Calculations on In₂Ga₂S₅Se in C2, monoclinic (-1.5% strain applied along the [100] axis) with MACE-MPA-0 (machine-learned potential) (remark: without LO-TO splitting) yield a highest optical phonon frequency at Γ of 320 cm⁻¹. Calculations on Ba₂CaO₃ in Immm, orthorhombic with mBEEF yield an average volume per atom of 19.0 Å3/atom. With DFT-r2SCAN, we obtain for ZnCd₄S₃Te₂ in P1, triclinic (remark: doubtful) a one-third of the trace of the high-frequency dielectric tensor of 6.517 and a long-wavelength refractive index n_∞ averaged over polarisation directions of 2.553. With DFT-HSE06, we obtain for Zr₄CuPd₃Al₄ in P2/m, monoclinic (remark: doubtful: the cells may be in different spin or electronic states, so their differences needn't come from the stated change) a ZrCuAl–ZrPdAl mixing energy (Imma endmembers as reference) of -13.63 meV/atom. With r2SCAN+SOC, we obtain for Hf3ZrSn2 in P-4m2 (-1.5% biaxial strain in the (001) plane) a DOS within ~0.2 eV of E_F of 0.633 states/eV per atom, a strain energy of 5.186 meV/atom and an average in-plane normal stress (+ tensile, − compressive) of -2.479 GPa. With DFT-r2SCAN, we obtain for AlNiCu₄ in P4/mmm, tetragonal a formation energy from the elements of -0.06 eV/atom. Experiment gives V2O5 (Pmmn) a formation enthalpy of -373 kcal/mol (298 K). With HSE06+D3(BJ), we obtain for α-V2O5 in Pmmn a formation energy from the elements of -2.26 eV/atom. Calculations on CsMg₄P₂As in P4/mmm, tetragonal with DFT-PBEsol yield a formation energy from the elements of -0.65 eV/atom. With BEEF-vdW, we obtain for Cu₂CdSnSe₃Te in Cm, monoclinic (-1.5% equibiaxial strain in (010)) an average volume per atom of 27.1 Å3/atom. Calculations on In2PN in P-4m2 with PET-OMat-S (machine-learned potential) yield an average volume per atom of 20.8 Å3/atom. Calculations on ScTiAu₄Al₂ in P4/mmm, tetragonal with DFT (LDA) yield a lowest zone-center optical phonon frequency (negative if imaginary) of 31.64 cm⁻¹. Calculations on MgRh₂ZnGa₂ in P-3m1, trigonal with DFT-HSE06 (remark: without LO-TO splitting) yield a highest optical phonon frequency at Γ of 321 cm⁻¹. With PET-OMAD-S (machine-learned potential), we obtain for Pb₃Hg₂Se₅ in R3m, rhombohedral an average volume per atom of 34.0 Å3/atom. With GW (G0W0 from HSE06), we obtain for Al₄BP₅ in R3m, rhombohedral a theoretical smallest valence-to-conduction band gap at the same k-point of 2.261 eV. Calculations on GaCl₃ in P-1, triclinic (at 1.5 gigapascals) with rVV10 yield a theoretical band-gap energy of 3.23 eV. With DFT-r2SCAN, we obtain for V₅Ni in P2/m, monoclinic (+0.5% equibiaxial strain in (001)) a lowest zone-center optical phonon frequency (negative if imaginary) of 142.5 cm⁻¹. Calculations on RbLi₂F₃ in Immm, orthorhombic with DFT-r2SCAN yield an average volume per atom of 12.1 Å3/atom. With DFT-PBEsol, we obtain for Cs₂SnCl₃I in I4mm, tetragonal a formation energy from the elements of -1.57 eV/atom. With DFT-r2SCAN, we obtain for SrAg5Ga in I-4m2 a DOS within ~0.2 eV of E_F of 0.347 states/eV per atom. With DFT-PBEsol, we obtain for Sc₄SnN₂S in P-6m2, hexagonal a theoretical band-gap energy of 0.00 eV. Calculations on CaNiAlSi2 in I-4m2 (on the lattice of CaPdAlSi2) with MACE-MPA-0 (machine-learned potential) (remark: without LO-TO splitting) yield a highest optical phonon frequency at Γ of 341 cm⁻¹. Calculations on Ti₇MnGe₄ in C2/m, monoclinic with OFR2 yield a DOS within ~0.4 eV of E_F of 0.715 states/eV per atom. With DFT-r2SCAN, we obtain for Rb₂HfIBr₅ in I4mm, tetragonal an average volume per atom of 36.3 Å3/atom. Measurements on CoPt3 (Pm-3m) find an ordered moment of 1.64 μB (for Co, polarized neutron diffraction). With r2SCAN+SOC, we obtain for CoPt₃ in I4/mmm, tetragonal a DOS within ~0.2 eV of E_F of 0.999 states/eV per atom, a highest spin moment of any atom of 2.179 Bohr magnetons and a largest single-atom μ_orb (magnitude) of 0.050 Bohr magnetons. With DFT-HSE06, we obtain for Ta₃W₃Li₄ in Amm2, orthorhombic an average volume per atom of 16.8 Å3/atom. With optB88-vdW, we obtain for AuGaTe₂ in I-42d, tetragonal a formation energy from the elements of -0.16 eV/atom. Calculations on Co₂Pt₂Al in C2/m, monoclinic with DFT-PBEsol yield a formation energy from the elements of -0.37 eV/atom. Calculations on Ga2BP3 in P3m1 (-1.2% uniaxial strain along [0001]) with TASK yield a theoretical smallest valence-to-conduction band gap at the same k-point of 1.409 eV. Calculations on ScPt₂Zn₃ in P6/mmm, hexagonal (+0.5% equibiaxial strain in (0001)) with DFT-r2SCAN yield a theoretical band-gap energy of 0.00 eV. With r2SCAN+rVV10, we obtain for Pb2Hg2Zn3Te7 in R3m a harmonic mean of the directional hole effective masses of 0.470 m_e. Calculations on TiPt2S6 in C2/m with HSE06+D3(BJ) (remark: doubtful) yield a m_e* of 0.47 m_e. Calculations on Nb₃V₃C₅N in P4/mmm, tetragonal with DFT-r2SCAN yield a theoretical band-gap energy of 0.00 eV.